According to DFT (PBE), ZrWC2 [P-6m2, hexagonal] has a volume of 11.5 Å³/atom.

In the lab, unstrained TiAu (orthorhombic Pmma) shows an ordered moment of 0.15 μB (for Ti, neutron diffraction). According to TPSS, TiAu [Pm-3m, cubic] (constrained to the TiFe lattice) has a density of states within about 0.2 eV of the Fermi level of 1.257 states/eV per atom, a mean Fermi velocity of 3.934 10⁵ m/s and a largest spin moment on one atom of 0.000 μB.

At the MACE-MPA-0 (machine-learned potential) level, BaCaZr2O6 [Cmcm, orthorhombic] shows a bulk modulus of 148 GPa.

According to PBE+U, LiLaMnO4 [P4/nmm, tetragonal] has a lattice constant a of 3.786 Å and a lattice constant c of 11.73 Å.

At the DFT (PBE) level, Zr2SiN4 [Cc] (on the lattice of Ge2SiN4) shows a calculated band gap of 0.57 eV.

At the WC level, Mg6Zn2CN [P4/mmm, tetragonal] shows a calculated band gap of 0.00 eV.

According to DFT-LDA, InAlAsSb [P3m1, trigonal] ([11-20] axis strained uniaxially by -2%) has a volume of 27.6 Å³/atom.

At the r2SCAN meta-GGA level, alpha-quartz GeO2 (remark: doubtful: it includes the strain energy of another functional's geometry) shows an energy relative to the Pbcn structure of 49.86 meV/atom.

At the PBE+D3(BJ) level, ZrTiSe4 [P2/m, monoclinic] ((100)-plane biaxial strain: -0.5%) shows a longest distance from Se to its first shell of neighbours of 2.660 Å and a strain normal to the (100) plane of 0.265 %.

At the r2SCAN meta-GGA level, IrRhCu6 [P-6m2] shows a density of states within about 0.2 eV of the Fermi level of 0.835 states/eV per atom.

At the DFT (PBE) level, HfZrCrN3 [P3m1] shows a volume of 10.8 Å³/atom.

According to SevenNet-0 (machine-learned potential), Co4Cu [Cm] has an energy of formation of 0.07 eV/atom.

According to DFT (PBEsol), ScInN2 [R-3m] (+1.5% biaxial strain in the (0001) plane) has an energy relative to the unstrained cell of 6.865 meV/atom and a mean in-plane stress, positive in tension of 6.231 GPa.

According to DFT (PBEsol), Hf2SnGeO8 [Cm, monoclinic] has a mean electron mass of 0.46 m_e.

According to PET-MAD-S 1.6 (machine-learned potential), TaSi3C4 [P3m1, trigonal] has a shear modulus (Hill average) of 129.9 GPa, a Young's modulus (Hill average) of 321.7 GPa, an elastic constant C11 of 405.3 GPa, an elastic constant C12 of 83.62 GPa, an elastic constant C13 of 102.7 GPa and an elastic constant C33 of 463.1 GPa.

At the DFT (PBEsol) level, SnSi3CGe3 [Cm, monoclinic] ((010)-plane biaxial strain: +1.5%) shows a lattice constant a of 12.74 Å, a lattice constant b of 3.733 Å, a lattice constant c of 6.750 Å, a density of 4.543 g/cm³, a mean distance to the nearest neighbour of 2.209 Å and a shortest distance from Si to its first shell of neighbours of 1.922 Å.

According to GW (G0W0 from PBE), SeO2 [Pmc21, orthorhombic] has a calculated smallest direct gap of 5.391 eV.

At the DFT (PBEsol) level, LaAl2Ge2 [P-3m1] (+1.5% biaxial strain in the (0001) plane, other dimensions held) shows a density of states within about 0.2 eV of the Fermi level of 0.364 states/eV per atom, an energy relative to the unstrained cell of 4.923 meV/atom and a mean in-plane stress, positive in tension of 2.201 GPa.

At the optB86b-vdW level, WMoS2Se2 [P-6m2, hexagonal] shows an energy of formation of -0.79 eV/atom.

At the PBEsol+D3(BJ) level, a two-dimensional (2D) nanosheet of CuInSe2 shows an electron affinity of 3.88 eV.

At the MACE-MPA-0 (machine-learned potential) level, HfTiO4 [P-4m2, tetragonal] shows a volume of 10.7 Å³/atom.

At the r2SCAN meta-GGA level, Cd4SnS3Te2 [I4mm, tetragonal] (pressurized to 0.5 GPa) shows a lattice constant a of 4.148 Å, a lattice constant c of 28.41 Å, a density of 6.248 g/cm³, a mean distance to the nearest neighbour of 2.670 Å, a shortest distance from Te to its first shell of neighbours of 2.943 Å and a longest distance from Te to its first shell of neighbours of 2.950 Å.

According to r2SCAN meta-GGA, Mo4IrPt2Ag [Pmm2, orthorhombic] ((001)-plane biaxial strain: -0.75%) has a calculated band gap of 0.00 eV.

At the DFT (PBEsol) level, Hf4ZnSn [C2/m, monoclinic] (+3% (001) biaxial strain, out-of-plane dimension fixed) shows a density of states within about 0.2 eV of the Fermi level of 0.465 states/eV per atom, an energy relative to the unstrained cell of 27.53 meV/atom and a mean in-plane stress, positive in tension of 6.952 GPa.

At the WC level, Pb3HfZr2O9 [Cmmm, orthorhombic] shows a calculated smallest direct gap of 2.354 eV.

At the CHGNet 0.3.0+D3(BJ) (machine-learned potential) level, epsilon-InSe shows a volume of 29.1 Å³/atom.

According to DFT (PBE), a two-dimensional (2D) nanosheet of Mo3Se2S4 has a mean in-plane Young's modulus of the sheet of 116.4 N/m.

When unstrained CsAu (CsCl type, Pm-3m) is measured, the density is 7.065 g/cm³. When unstrained CsAu (Pm-3m) is measured, a = 4.262 Å (diffraction). At the DFT-LDA level, CsAu [Pm-3m, cubic] ([111] axis strained uniaxially by -1.5%) shows a lattice constant a of 4.045 Å, a density of 8.279 g/cm³, a mean distance to the nearest neighbour of 3.460 Å, a shortest distance from Au to its first shell of neighbours of 3.460 Å, a longest distance from Au to its first shell of neighbours of 3.517 Å and a mean transverse strain of 0.326 %.

At the PBE0@PBE level, CsLiSnN2 [P-4m2] shows a calculated band gap of 2.23 eV.

At the DFT (PBEsol) level, RuRh [C2, monoclinic] ((010)-plane biaxial strain: -0.5%) shows a volume of 13.4 Å³/atom.

According to DFT (PBE), WNb6 [Fmmm, orthorhombic] has a calculated band gap of 0.00 eV.

According to DFT (PBE), a two-dimensional (2D) nanosheet of BiInSTe2 (remark: doubtful) has an electron affinity of 4.45 eV.